First-principles data

With DFT (PBEsol), we obtain for Mg₂PbZnTe₄ in #8 an average volume per atom of 32.1 Å3/atom.
Calculations on full-Heusler HfNi₂Sn with DFT (PBEsol) yield an average volume per atom of 14.9 Å3/atom. Experimentally, it has a volume of 15.19 Å³/atom (diffraction).
Calculations on Cu₂HgSiSSe₃ in #8 with PET-MAD-S 1.6 (machine-learned potential) yield an average volume per atom of 21.7 Å3/atom.
With r2SCAN+rVV10, we obtain for GeBiSbSe₄ in #6 (Pm configuration, 67% heteroatomic pairs) an average volume per atom of 26.7 Å3/atom.
Calculations on Co₅Ni in #65 (+1.6% [100] uniaxial strain) with r2SCAN meta-GGA yield an average volume per atom of 10.8 Å3/atom.
With HSE06 hybrid DFT, we obtain for Ti₂TaSn in #131 (biaxial ε_∥ = -1%, (001) plane) an average volume per atom of 17.8 Å3/atom.
Calculations on LaZrNO₂ in #24 with rev-vdW-DF2 yield an average volume per atom of 14.2 Å3/atom.
With DFT (PBEsol), we obtain for V₃Ge in #63 an average volume per atom of 13.1 Å3/atom. Measurements on V3Ge (Pm-3n) find a volume of 13.55 Å³/atom (diffraction).
Calculations on CoMn in #62 with r2SCAN meta-GGA yield an average volume per atom of 10.1 Å3/atom.
Calculations on gamma-brass Cu₉In₄ (under an applied pressure of 7.5 GPa) with DFT (PBEsol) yield an average volume per atom of 13.5 Å3/atom.
Calculations on Pb₃SnHf₂O₉ in #123 (under an applied pressure of 1.5 GPa) with r2SCAN meta-GGA yield an average volume per atom of 13.7 Å3/atom.
Calculations on BaTaP₂ in #166 with r2SCAN meta-GGA yield an average volume per atom of 22.4 Å3/atom.